First-principles data

crystal, space group, case, functional, remark, average volume per atom [Å³ per atom], lab value
Pt2CuAg, P4/mmm, -, GGA-PBEsol, -, 15, -
anti-rutile Ti2N, -, (001) in-plane biaxial strain of +1.2%, GGA-PBEsol, -, 12, unstrained Ti2N (P42/mnm): volume = 12.37 Å³/atom (diffraction)
CuAgI2, P-4m2, -, GGA-PBE, -, 32, -
Ga2CS, P63/mmc, -, GGA-PBEsol, -, 13, -
InAu2Sb, P-6m2, -, GGA-PBEsol, -, 22, -
Li2CN2, I4/mmm, +2% uniaxial strain along [001], GGA-PBEsol, -, 12, unstrained Li2CN2 (I4/mmm): volume = 11.78 Å³/atom (diffraction)
KO3Br, R3m, +3.6% biaxial strain in the (0001) plane, PET-OMat-S (machine-learned potential), doubtful: it relaxed to a cell whose proportions differ from the given one's by over 8%, 20, unstrained KO3Br (R3m): volume = 16.95 Å³/atom (diffraction)
anatase TiO2, I41/amd, -, DFT-LDA, -, 11, volume = 12.01 Å³/atom (diffraction)
cubic perovskite RbMgF3, Pm-3m, -, PET-OMAD-S (machine-learned potential), -, 13, -
zincblende BP, F-43m, (001) in-plane biaxial strain of -1.5%, PET-OMat-S (machine-learned potential), -, 11, unstrained BP (F-43m): volume = 11.77 Å³/atom (diffraction)
rocksalt SrSe, -, -, optB86b-vdW, -, 30, volume = 30.23 Å³/atom (diffraction)
γ-TiCu, -, -, r²SCAN, -, 14, volume = 14.22 Å³/atom (diffraction)
ordered GaSb0.25P0.75, P-43m, -, r²SCAN+D4, -, 22, -
AlB2-type LuB2, -, -, PET-OMAD-S (machine-learned potential), -, 11, volume = 11.26 Å³/atom (diffraction)
2H-SnS2, -, -, PET-MAD-S 1.6+D3(BJ) (machine-learned potential), -, 23, -
Ni2C, I4/mcm, -, MACE-MPA-0 (machine-learned potential), -, 9, -
beta-ZrNCl, -, under an applied pressure of 1.5 GPa, PBE+D3(BJ), -, 17, ZrNCl (R-3m) at ambient pressure: volume = 17.29 Å³/atom (diffraction)
ScP2, P6/mmm, -, r²SCAN+D3(BJ), -, 16, -
TiSiC2, P3m1, uniaxially strained by -1% along [1-100], r²SCAN, -, 12, -
TiTaW2, P4mm, -, EAM (force field), -, 17, -
Ti2TaC2N, P-3m1, -, DFT-LDA, -, 10, -
rocksalt BaS, -, -, rSCAN, -, 33, volume = 32.58 Å³/atom (diffraction)
AlB2N2P, P3m1, -, MACE-MPA-0 (machine-learned potential), -, 10, -
NaInSe2, R-3m, at 4 GPa, PET-OMAD-S (machine-learned potential), -, 22, NaInSe2 (R-3m) at ambient pressure: volume = 23.79 Å³/atom (diffraction)